## NaCl-type CaSe
MACE-MPA-0 (machine-learned potential) results
volume: 26.7 Å3/atom

## (010)-oriented Ga3AlN3P surface (space group Cm), slab thickness = 5.0 Å
rev-vdW-DF2 results
ionization energy: 5.55 eV

## SnSi2 (space group Imma)
vdW-DF results
remark: doubtful
density of states within about 0.2 eV of the Fermi energy: 0.072 states/eV per atom

## L12 PdPt3
DFT (PBE) results
mass per unit volume: 18.53 g/cc
⟨d_NN⟩: 2.798 angstrom
a-axis lattice constant: 3.958 angstrom
mean Pd–neighbor distance (12 nearest neighbors): 2.798 angstrom
mean Pt–neighbor distance (12 nearest neighbors): 2.798 angstrom

## zinc-blende GaSb (space group F-43m)
HSE06 hybrid DFT results
computed energy gap: 0.28 eV
observed: band gap 0.67 eV (zincblende, 300 K)

## (010)-oriented MgZn3O4 surface (space group Cm), slab thickness = 8.1 Å
DFT (PBEsol) results
ionization energy: 5.86 eV

## CaF2 (space group Fm-3m)
HSE06@PBE results
computed direct gap E_g,dir: 10.15 eV
observed: smallest direct gap 11.7 eV (fluorite, single crystal, Γ15-Γ1 interband transition, above exciton peak, reflection spectra)

## Ti (space group Fm-3m)
revPBE results
volume: 17.8 Å3/atom
observed: Ti (P63/mmc): volume 17.64 Å³/atom (diffraction)

## Cu (space group Fm-3m), (001) surface, 14.3 Å film
r²SCAN+rVV10 results
remark: doubtful: it includes the strain energy of another functional's geometry
surface energy per unit area: 1.98 J m-2
observed: Cu (Fm-3m): mean surface energy 1.67 J/m²

## IrPtSi2 (space group P21/m), (010) surface, 5.4 Å film
DFT (PBE) results
density of states within about 0.2 eV of the Fermi energy: 0.437 states/eV per atom

## InGaN2 (space group Cm)
PET-MAD-S 1.6+D3(BJ) (machine-learned potential) results
volume: 13.2 Å3/atom

## hexagonal Pd2Ge (space group P-62m)
DFT (PBE) results
density of states within about 0.4 eV of the Fermi energy: 0.256 states/eV per atom

## WMo2VS8 (space group Imm2), neutral antisite S on the Mo sublattice, 24-atom host supercell
PBE+D3(BJ) results
average outward relaxation of the first-neighbor shell around the defect: 0.054 angstrom
largest atomic shift in the host crystal: 0.125 angstrom

## MoPt, (001) film, about 10 Å thick ({10-10} on the underlying hexagonal axes), with Ag for the outermost Pt
DFT-LDA results
density of states within about 0.2 eV of the Fermi energy: 1.075 states/eV per atom

## Hf4PtS8TeSe, two-dimensional structure
RPBE results
ionization energy: 5.18 eV

## Hg3B2O6 (space group R-3c), two-dimensional structure, 2 monolayers
PBE+D3(BJ) results
⟨d_NN⟩: 1.560 angstrom
thickness t measured between outermost atomic centres: 3.023 angstrom
average layer spacing d_avg: 2.364 angstrom

## (100)-oriented HfZrCu surface (space group I4mm), slab thickness = 7.9 Å
DFT (PBEsol) results
⟨d_NN⟩: 2.741 angstrom
height difference between the highest and lowest nuclei in the film: 6.278 angstrom
shortest interatomic distance: 2.658 angstrom

## Ga2Te2Se (space group Cc)
DFT (PBE) results
formation enthalpy: -0.43 eV/atom

## Cd2Zn4S3Te2Se (space group Cm)
r2SCAN meta-GGA results
electron effective mass m*: 0.14 m_e

## (11-20)-oriented NaYAsBr surface (space group R3m), slab thickness = 4.1 Å
DFT-LDA results
ionization energy: 4.46 eV

## GeS, two-dimensional structure
DFT-LDA results
computed energy gap: 1.26 eV

## SOD-MgO
HSEsol results
computed direct gap E_g,dir: 4.348 eV
observed: MgO (rock salt, Fm-3m): band gap 7.7 eV

## (10-10)-oriented Rb2SnF6 surface (space group P-3m1), slab thickness = 5.4 Å
DFT (PBE) results
surface energy per unit area: 0.17 J m-2

## CrN (space group I4/mmm), neutral N vacancy, supercell size: 32 atoms, chemical potential limit: Cr-rich
SevenNet-l3i5 (machine-learned potential) results
E_f: -0.74 eV

## MnP-type RhGe, neutral Ge vacancy, supercell size: 32 atoms, chemical potential limit: Ge-rich
DFT (PBEsol) results
E_f: 3.23 eV

## ZrW2 (space group Fd-3m), neutral antisite Zr on the W sublattice, supercell size: 24 atoms, chemical potential limit: W-rich
TPSS results
remark: doubtful: it includes the strain energy of another functional's geometry
E_f: 1.30 eV

## 1T-TiSe2, neutral Se vacancy, supercell size: 27 atoms, chemical potential limit: Ti-rich
SevenNet-l3i5 (machine-learned potential) results
remark: doubtful: it includes the strain energy of another functional's geometry
E_f: -0.24 eV

## hcp Ni (space group P63/mmc), (0001) surface, 8.0 Å film
PET-OMat-S (machine-learned potential) results
surface energy per unit area: 1.96 J m-2
observed: Ni (Fm-3m): mean surface energy 2.28 J/m² (solid-vapor surface)

## Mo4SeS7 (space group Cm), neutral S vacancy (site 4 of 7), 24-atom supercell, referenced to the pure elements
r²SCAN+rVV10 results
remark: doubtful: it includes the strain energy of another functional's geometry
E_f: 3.31 eV

## W2S3Se (space group P3m1), neutral S vacancy (site 1 of 3), 24-atom host supercell
PBE+D3(BJ) results
average outward relaxation of the first-neighbor shell around the defect: -0.050 angstrom
largest atomic shift in the host crystal: 0.060 angstrom

## In4TeSeS2 (space group P3m1), neutral Se vacancy, 32-atom supercell, referenced to the pure elements
PBE+D4 results
remark: doubtful: it includes the strain energy of another functional's geometry
E_f: 2.31 eV

## Pb6SeSTe4 (space group Cmmm)
GFN1-xTB (tight binding) results
Voigt–Reuss–Hill shear modulus: 46.53 GPa
Hill Young's modulus E_H: 120.4 GPa
highest zone-center phonon frequency of the computed cell: 255.9 cm-1
Poisson's ratio (Hill): 0.294
aggregate compressional wave velocity V_P: 4.174 km/s
v_t (polycrystal): 2.256 km/s